Computed values

According to r2SCAN, LiInAs₂O₇ [C2] has an atomic volume of 13 Å3/atom.
According to r2SCAN, Li₆TcO₆ [P1̄] has an atomic volume of 10 Å3/atom.
According to r2SCAN, CaYMg [I4mm] has an atomic volume of 32 Å3/atom.
At the r2SCAN level, Pd₉PtAl₂ [P4/mmm] shows an atomic volume of 15 Å3/atom.
At the r2SCAN level, Ti₄Ni₂Ga₅ [P2/m] shows an atomic volume of 15 Å3/atom.
At the r2SCAN level, La₄NiGe₂ [P2₁/m] shows an atomic volume of 28 Å3/atom.
According to r2SCAN, ScMg2Rh3 [P-3m1] has an atomic volume of 15 Å3/atom.
According to r2SCAN, AgSc₆S₄ [Cmcm] has an atomic volume of 19 Å3/atom.
According to r2SCAN, Ca8MgRh2 [C2/m] has an atomic volume of 32 Å3/atom.
At the r2SCAN+rVV10 level, Pr₂USe₅ [Pnma] shows an atomic volume of 26 Å3/atom.
At the r2SCAN+rVV10 level, C₈H₁₆Cl₂CuHg₂N₈ [P1̄] shows an atomic volume of 12 Å3/atom. Experiment gives it a volume of 12.41 Å³/atom (293 K, diffraction).
According to r2SCAN, La3Ir3Si [C2/m] has an atomic volume of 23 Å3/atom.
At the r2SCAN level, CeIrH₄ [C2/c] shows an atomic volume of 11 Å3/atom.
According to r2SCAN, Y₃Mg₃CuAuAl [P6̄] has an atomic volume of 23 Å3/atom.
According to r2SCAN, Ti₄CoIr₃ [I4/mmm] has an atomic volume of 15 Å3/atom.
At the r2SCAN level, YPdGa [P6̄2m] shows an atomic volume of 20 Å3/atom.
According to r2SCAN, La₂Pd₄Cu₃ [Cmce] has an atomic volume of 18 Å3/atom.
According to r2SCAN, FeIr₅ [Cm] has an atomic volume of 14 Å3/atom.
According to r2SCAN, SrNiPdGa2 [I-4m2] has an atomic volume of 19 Å3/atom.
At the r2SCAN level, Y3Pd2Au [P21/m] shows an atomic volume of 23 Å3/atom.
According to r2SCAN, Ti₅VC₄ [C2/m] has an atomic volume of 12 Å3/atom.
At the r2SCAN level, La₂ZnGa₄Al₃ [P4̄m2] shows an atomic volume of 20 Å3/atom.
At the r2SCAN level, Sr₄AgIn [P2₁/m] shows an atomic volume of 39 Å3/atom.
At the r2SCAN level, Rb₃Ag₂CaF₉ [P3̄m1] shows an atomic volume of 17 Å3/atom.
At the r2SCAN level, ZnTiSb₂O₆ [Pm] shows an atomic volume of 14 Å3/atom.
At the r2SCAN+rVV10 level, C₂H₆AlF₄N₅ [Fdd2] shows an atomic volume of 9 Å3/atom. Measurements on it find a volume of 9.29 Å³/atom (293 K, diffraction).
At the r2SCAN level, TiSiSb [P4/nmm] shows an atomic volume of 18 Å3/atom.
At the r2SCAN level, Pd₂AgAu₅ [Pbam] shows an atomic volume of 17 Å3/atom.
According to r2SCAN, Eu3S2F4 [I4/mmm] has an atomic volume of 17 Å3/atom.
At the r2SCAN level, GaPO₂S₂ [C2] shows an atomic volume of 19 Å3/atom.
According to r2SCAN+rVV10, C18H17ClN2O2 [P-1] has an atomic volume of 9 Å3/atom.
According to r2SCAN, CePdGe [Pnma] has an atomic volume of 21 Å3/atom.